DFT results

Q: What does r2SCAN+D3(BJ)-ATM give for In7As2Sb5 (R3m)?
A: The volume per atom is 32.9 Å³ per atom.

Q: What does r²SCAN give for In2NBi (P4/nmm)?
A: The volume per atom is 21.9 Å³ per atom.

Task: estimate the LAK result for Al2PtTi (P4/mmm).
Answer: volume per atom 15.5 Å³ per atom

Q: What does MS0 give for Al3CoRh2 (P4/mmm)?
A: The volume per atom is 12.6 Å³ per atom.

Task: estimate the PBEsol result for ordered Hf0.5Zr0.5NbGe (I4mm).
Answer: volume per atom 18.0 Å³ per atom

Task: estimate the PET-MAD-S 1.6 (machine-learned potential) result for Sc3C2 (P-3m1) (remark: doubtful: it relaxed to a cell whose proportions differ from the given one's by over 8%).
Answer: volume per atom 15.5 Å³ per atom

Task: estimate the PBEsol result for W2CuGa (Pmmm).
Answer: volume per atom 14.3 Å³ per atom

Q: What does SCAN give for AlAgMg4 (I422)?
A: The volume per atom is 20.3 Å³ per atom.

Task: estimate the r²SCAN result for Mg2Cd3S5 (Imm2) (+1% biaxial strain in the (100) plane).
Answer: volume per atom 24.5 Å³ per atom

Task: estimate the HSEsol result for V2ZrC2 (R-3m).
Answer: volume per atom 11.3 Å³ per atom

Task: estimate the r2SCAN+D3(BJ) result for tungsten sulfide selenide (P-3m1) (4:4 superlattice).
Answer: volume per atom 19.2 Å³ per atom

Q: What does GAM give for GaCdPSe (R3m)?
A: The volume per atom is 25.5 Å³ per atom.

Q: What does PBEsol give for VNbF6 (I4/mmm) (+3% equibiaxial strain in (001))?
A: The volume per atom is 16.6 Å³ per atom.

Q: What does LDA give for Pt3Si (I4/mcm)?
A: The volume per atom is 14.3 Å³ per atom.

Task: estimate the rev-vdW-DF2 result for Cd2SrN2 (P-3m1).
Answer: volume per atom 16.9 Å³ per atom

Q: What does EAM (force field) give for Ag2AuZr (I-4m2) (remark: doubtful: it relaxed to a cell whose proportions differ from the given one's by over 8%)?
A: The volume per atom is 18.6 Å³ per atom.

Q: What does PBEsol give for ordered Ba0.5Sr0.5O (Pmma) (1:1 superlattice)?
A: The volume per atom is 18.4 Å³ per atom.

Q: What does PET-MAD-S 1.6 (machine-learned potential) give for beta-hafnium molybdate (+1% equibiaxial strain in (001))?
A: The volume per atom is 13.0 Å³ per atom.

Q: What does MACE-MPA-0 (machine-learned potential) give for Al3Rh2Ta (P4/mmm)?
A: The volume per atom is 14.5 Å³ per atom.

Q: What does r²SCAN give for Ni7Mn (Fm-3m) (-0.75% equibiaxial strain in (001))?
A: The volume per atom is 10.8 Å³ per atom.

Task: estimate the r²SCAN result for LaCu (P63/mmc).
Answer: volume per atom 25.3 Å³ per atom

Q: What does MS-PBEl give for Ra2SeF2 (I4/mmm)?
A: The volume per atom is 27.2 Å³ per atom.

Q: What does PBEsol give for Li3ClI2 (Imm2)?
A: The volume per atom is 27.4 Å³ per atom.

Q: What does HSE06 give for AlZnAu4Zr2 (P-3m1)?
A: The volume per atom is 18.4 Å³ per atom.

Q: What does MACE-MPA-0+D3(BJ) (machine-learned potential) give for TiCsO6I (P312)?
A: The volume per atom is 17.8 Å³ per atom.

Q: What does MACE-MPA-0 (machine-learned potential) give for Zn3AuPt2 (P4/mmm) (at 4.5 GPa)?
A: The volume per atom is 14.6 Å³ per atom.

Task: estimate the MACE-MPA-0 (machine-learned potential) result for ilmenite-type sodium manganese trichloride.
Answer: volume per atom 24.0 Å³ per atom
Measurements on it find a volume of 23.36 Å³/atom (diffraction).

Task: estimate the r2SCAN+rVV10 result for CdI2-type silicon(IV) sulfide.
Answer: volume per atom 18.2 Å³ per atom
When SiS2 (I-42d) is measured, the volume is 21.34 Å³/atom (diffraction).

Task: estimate the PET-MAD-S 1.6 (machine-learned potential) result for Ag4Hf4Sc3Y (Cm).
Answer: volume per atom 21.3 Å³ per atom

Task: estimate the PET-OMat-S (machine-learned potential) result for CdPtSc (I4mm).
Answer: volume per atom 19.0 Å³ per atom

Q: What does LDA give for HfSeTe (P3m1) (+1% biaxial strain in the (0001) plane)?
A: The volume per atom is 25.7 Å³ per atom.

Task: estimate the HISS result for ordered LaW2Si0.5Ge1.5C (I4mm).
Answer: volume per atom 16.5 Å³ per atom